First-principles data

compound, space group, system, functional, remark, result, experiment
Cd2SSe, P-4m2, -, AM05, -, calculated smallest direct gap 0.673 eV, -
lead niobium oxide PbNbO3, "Pm-3m, #221", -, DFT (PBEsol), -, average DOS within approximately ±0.2 eV of the Fermi level 0.398 states/eV per atom; GH 33.74 GPa; Young's modulus E in the Hill approximation 95.71 GPa; C11 347.5 GPa; C12 119.5 GPa; C44 10.06 GPa, -
VO2F, P4/mmm, -, CHGNet 0.3.0 (machine-learned potential), -, atomic volume 13.1 Å³/atom, -
Al5NP3As, "Imm2, #44", -, r2SCAN+D3(BJ), -, calculated smallest direct gap 1.601 eV, -
WSTe, "R3m, #160", +1% biaxial strain parallel to (0001), optB88-vdW, -, softest optical mode frequency at q = 0 (negative if unstable) 147.3 cm-1, -
CuSiSb2, "P4/mmm, #123", -, DFT (PBEsol), without LO-TO splitting, highest optical phonon frequency at Γ 151 cm-1, -
CdIn2SiO6, "P-6m2, #187", same cell size and shape as CdIn2GeO6, DFT (r2SCAN), -, average nearest-neighbor distance ⟨dNN⟩ 1.943 Å; mean distance between the silicon site and the 5 closest atoms 1.860 Å, -
Al8P2N3Sb3, "P3m1, #156", -, DFT (PBE), -, average DOS within approximately ±0.4 eV of the Fermi level 0.271 states/eV per atom, -
molybdenum selenide MoSe2, -, sheet, DFT (r2SCAN), -, direction-averaged hole mass mh (harmonic mean) 0.591 m0, -
lithium rhenium molybdenum oxide Li2ReMoO6, "R-3, #148", -, DFT (PBE), -, E_f -1.88 eV/atom, -
MgAgCu intermetallic, "Imma, #74", +2% uniaxial strain parallel to [010], DFT (PBEsol), -, calculated band-gap energy 0.00 eV, -
AgCuSn2 intermetallic, "P-3m1, #164", -, PET-OMat-S (machine-learned potential), -, GH 17.37 GPa; Young's modulus E in the Hill approximation 47.46 GPa; C11 79.56 GPa; C12 54.79 GPa; C13 43.70 GPa; C33 87.66 GPa, -
scandium lead niobium oxide ScPb2NbO6, "Pmm2, #25", +1.6% axial strain along [010] at fixed cross-section, TPSS, doubtful, CBM effective mass 0.85 m0, -
potassium zinc oxide K2Zn6O7, "P42/mnm, #136", +0.75% biaxial strain parallel to (100), SevenNet-l3i5 (machine-learned potential), -, E_strain -1.061 meV/atom; mean biaxial stress (tension positive) 0.687 GPa, -
SnGeTe2, "Pmn21, #31", -2.25% biaxial strain parallel to (010), DFT (r2SCAN), doubtful, average DOS within approximately ±0.2 eV of the Fermi level 0.043 states/eV per atom, -
Ti2CO2, "I-4m2, #119", -, DFT (PBE), -, softest optical mode frequency at q = 0 (negative if unstable) 146.0 cm-1, -
EuAu2Sn intermetallic, "Fm-3m, #225", +1.2% biaxial strain parallel to (110), DFT (PBEsol), -, atomic volume 21.9 Å³/atom, -
scandium gallium nitride ScGaN2, "P3m1, #156", -, DFT (PBEsol), -, CBM effective mass 0.26 m0, -
indium gallium nitride In5GaN6, "Pmm2, #25", +1.5% biaxial strain parallel to (001), DFT (PBE), -, d_max from N to its first coordination shell 2.206 Å; strain perpendicular to the (001) plane -1.938 %, -
scandium gallium aluminum nitride Sc3GaAlN5, "Cm, #8", -, DFT (PBE), -, direction-averaged hole mass mh (harmonic mean) 0.458 m0, -
WSeTe, "P63mc, #186", -0.75% biaxial strain parallel to (0001), PBE+D3(BJ), -, unit-cell edge length a 3.362 Å; lattice constant c 13.28 Å; mass per unit volume 9.977 g/cm3; average nearest-neighbor distance ⟨dNN⟩ 2.598 Å; shortest bond length from W to its first coordination sphere 2.540 Å; d_max from W to its first coordination shell 2.714 Å, -
SiGe, "P-6m2, #187", +2.4% biaxial strain parallel to (10-10), DFT-LDA, -, softest optical mode frequency at q = 0 (negative if unstable) 56.72 cm-1, -
strontium titanium oxide SrTiO3, "Amm2, #38", +1.6% uniaxial strain parallel to [100], DFT (PBEsol), -, unit-cell edge length a 3.955 Å; lattice constant b 5.492 Å; lattice constant c 5.493 Å; mass per unit volume 5.107 g/cm3; average nearest-neighbor distance ⟨dNN⟩ 2.084 Å; mean strain normal to the load axis -0.415 %, unstrained SrTiO3 (Pm-3m): density 5.122 g/cm³ (293 K)
Sn4S3Se5, "Cm, #8", -, GW (G0W0 from PBE), -, calculated smallest direct gap 1.229 eV, -
Si7C3Ge4, "R3m, #160", -1% biaxial strain parallel to (0001), DFT (PBE), doubtful, E_strain 1.454 meV/atom, -
FeB-type MnB, Pnma, no spin, DFT (PBE), -, unit-cell edge length a 5.529 Å; lattice constant b 2.841 Å; lattice constant c 4.083 Å; mass per unit volume 6.809 g/cm3; average nearest-neighbor distance ⟨dNN⟩ 1.935 Å, "MnB (Pnma): a = 5.563, b = 2.977, c = 4.147 Å (300 K, diffraction, on the paper's own axes); MnB (orthorhombic, Pnma): density 6.36 g/cm³ (theoretical density)"
rock-salt InSe, Fm-3m, -, DFT-LDA, doubtful: it includes the strain energy of another functional's geometry, E_f -0.44 eV/atom, "InSe (rhombohedral, R3m): formation enthalpy -118 kJ/mol, or -0.6115 eV/atom (298 K)"
LiIrZn2, Fm-3m, -, DFT (r2SCAN), -, atomic volume 13.4 Å³/atom, -
titanium telluride TiTe2, -, sheet, DFT (PBEsol), -, E_f -0.65 eV/atom, -
NaNiO2, Cmcm, spins alternating (110) planes, DFT (PBEsol), -, largest on-site spin moment 0.672 μ_B; E − E(FM start) 15.06 meV per Ni atom, "NaNiO2 (monoclinic Jahn-Teller distorted layered structure, C2/m): ordered moment 1 μB (powder, for Ni, neutron diffraction)"
E-phase TiNiSi, -, +1.5% uniaxial strain parallel to [010], MACE-MPA-0 (machine-learned potential), -, atomic volume 13.3 Å³/atom, unstrained TiNiSi (Pnma): volume 13.19 Å³/atom (diffraction)
lead hafnium niobium oxide Pb2HfNbO6, "P4mm, #99", -, SevenNet-l3i5 (machine-learned potential), -, atomic volume 14.3 Å³/atom, -